{"compound": "Y2NbReN6", "space_group": "R3", "method": "r²SCAN", "V/N [Å³ per atom]": 12}
{"compound": "cubic Rb2NaAgF6", "space_group": "Fm-3m", "method": "r²SCAN", "V/N [Å³ per atom]": 16}
{"compound": "orthorhombic Na2S3", "space_group": "Cmc2_1", "method": "r²SCAN+rVV10", "V/N [Å³ per atom]": 21}
{"compound": "tetragonal TlTi2F7", "space_group": "I4/mmm", "method": "r²SCAN", "V/N [Å³ per atom]": 13}
{"compound": "orthorhombic NaPt2B2", "space_group": "Fddd", "method": "GGA-PBE", "V/N [Å³ per atom]": 15}
{"compound": "cubic NaBO2", "space_group": "Pa-3", "method": "GGA-PBE", "V/N [Å³ per atom]": 14, "experimental value": "NaBO2 (R-3c): volume = 11.08 Å³/atom (diffraction)"}
{"compound": "Hg3Te2I2", "space_group": "C2", "method": "rev-vdW-DF2", "V/N [Å³ per atom]": 37, "experimental value": "Hg3Te2I2 (C2/c): volume = 34.77 Å³/atom (diffraction)"}
{"compound": "monoclinic RbLiHfTe3", "space_group": "P2_1/m", "method": "r²SCAN+rVV10", "V/N [Å³ per atom]": 32}